Computed values

Formula; Space group; System; Theory; Remark; Result; expt.
MgGeN2; P21/c, monoclinic; -; SevenNet-0 (machine-learned potential); -; lowest optical phonon at the zone centre (negative if imaginary) 116.7 cm⁻¹; -
CuNiO4; -; sheet, +3% biaxial strain in its plane; LDA; -; calculated band gap 0.0 eV; -
Ca2ZrTiO6; P4/mmm, tetragonal; -; SevenNet-l3i5 (machine-learned potential); without LO-TO splitting; top optical phonon 797 cm-1; -
Ga2PSb; P-4m2, tetragonal; in the unit cell of Ga2AsSb; PBEsol; -; "shear modulus (Hill average) 36.10 GPa; Young's modulus (Hill average) 86.46 GPa; elastic constant C11 99.57 GPa; elastic constant C12 12.67 GPa; elastic constant C13 29.94 GPa; elastic constant C33 84.80 GPa"; -
Sb2PClI2; Pmc21, orthorhombic; -; PBE+rVV10L; -; calculated smallest direct gap 0.668 eV; -
tetragonal Mo2N; -; -; WC; -; calculated band gap 0.0 eV; Mo2N (phase not stated): band gap 0 eV (a metal, no gap)
InGa2N3; P3m1; -; mBJ; -; calculated band gap 1.4 eV; -
HfZrSe4; -; ultrathin sheet, uniaxial strain εyy = +1.2%, y in-plane and ⊥ shortest lattice vector; PBEsol; -; "lattice constant a 3.721 Å; lattice constant b 6.520 Å; mean distance to the nearest neighbour 2.664 Å; height between the outermost atoms 3.138 Å; shortest distance from Hf to its first shell of neighbours 2.661 Å; longest distance from Hf to its first shell of neighbours 2.665 Å"; -
InAlPSb; Pmm2, orthorhombic; -; PBEsol; -; volume 27 Å³/atom; -
Ga4TeSeS2; P3m1, trigonal; (0001) biaxial strain, ε = -3%; PET-MAD-S 1.6+D3(BJ) (machine-learned potential); without LO-TO splitting; top optical phonon 356 cm-1; -
RbKCa2F6; Fm-3m, cubic; [001] axis strained by +3%, remaining dimensions unchanged; WC; -; "energy relative to the unstrained cell 5.552 meV/atom; uniaxial stress, positive in tension 3.280 GPa"; -
ZnB4Ge; Pmmm, orthorhombic; external pressure of 3 GPa; LDA; -; volume 9 Å³/atom; -
211 MAX phase Zr2AlC; -; (0001) biaxial strain, ε = -3%; PBEsol; -; volume 16 Å³/atom; -
Sn2GeSiO8; P2/m; -1% biaxial strain in the (001) plane; r²SCAN+D3(BJ); -; calculated band gap 2.6 eV; -
ferroelectric LiNbO3; -; -; SCAN; -; calculated band gap 3.9 eV; band gap 4.0 eV (trigonal)
Al2GaP2As; Imm2, orthorhombic; -; PBEsol; -; "density 3.410 g/cm³; mean distance to the nearest neighbour 2.377 Å; lattice constant a 3.912 Å; lattice constant b 11.73 Å; lattice constant c 5.529 Å; mean distance from the Al site to its 4 nearest neighbours 2.394 Å"; -
Mn; I4/mmm, tetragonal; -; AM05; -; net moment 0.0 μB/atom; -
rock-salt CaTe; Fm-3m; -1% uniaxial strain along [001]; r2SCAN; -; volume 32 Å³/atom; unstrained CaTe (Fm-3m): volume 31.93 Å³/atom (diffraction)
BaCaHf2O6; P4/mmm, tetragonal; -; vdW-DF-cx; -; mean electron mass 0.46 m_e; -
GaBP2; Ima2, orthorhombic; -; PBEsol; -; bulk modulus 113 GPa; -
wurtzite AlP; -; -; PET-MAD-S 1.6 (machine-learned potential); -; "shear modulus (Hill average) 48.26 GPa; Young's modulus (Hill average) 121.0 GPa; elastic constant C11 152.3 GPa; elastic constant C12 54.38 GPa; elastic constant C13 36.69 GPa; elastic constant C33 175.6 GPa"; -
Na2Bi2S3Se; Imm2, orthorhombic; -; mBJ; doubtful: the k-points may have missed a band edge, or a crossing of bands; calculated smallest direct gap 1.245 eV; -
ScIn2N3; Cmc21, orthorhombic; under uniaxial strain of +0.5% in the [001] direction; r2SCAN; -; volume 15 Å³/atom; -
CoPt3Si8; Cmmm, orthorhombic; [001] axis strained by +3%, remaining dimensions unchanged; PBE; doubtful; energy relative to the unstrained cell 9.073 meV/atom; -
ZrTi2O6; C2, monoclinic; +1.5% equibiaxial strain in (100), other strain components zero; PBEsol; -; mean electron mass 1.16 m_e; -
CdMnSeTe; R3m, rhombohedral; spin-restricted; PBEsol; -; energy relative to the ferromagnetic start 1548 meV per Mn atom; -
TiNb2CN2; Imm2, orthorhombic; -; PBEsol; -; "lattice constant a 3.066 Å; lattice constant b 4.338 Å; lattice constant c 9.299 Å; density 7.351 g/cm³; mean distance to the nearest neighbour 2.145 Å; shortest distance from Nb to its first shell of neighbours 2.170 Å"; -
WMoS4; -; ultrathin sheet, biaxially strained in plane by +0.5%; PBE; -; calculated band gap 1.6 eV; -
Mn3TeO6; R-3, rhombohedral; +2% equibiaxial strain in (0001), other strain components zero; PBE; not the ground state; "mean distance to the nearest neighbour 2.020 Å; shortest distance from O to its first shell of neighbours 1.978 Å; longest distance from O to its first shell of neighbours 2.320 Å"; -
Si2CGe; Pm, monoclinic; (001) biaxial strain, ε = -2.25%; PBE; -; volume 15 Å³/atom; -
KMgLuN2; P-4m2, tetragonal; external pressure of 3 GPa; mBJ; -; mean electron mass 0.43 m_e; -
rock-salt HfC; Fm-3m; -; WC; -; volume 12 Å³/atom; -